Benchmark for ErMnGe (Pnma)

Volume: measured: 19.19 Å³/atom (diffraction) | calculated: r2SCAN 19.29 Å³/atom; PBE 18.87 Å³/atom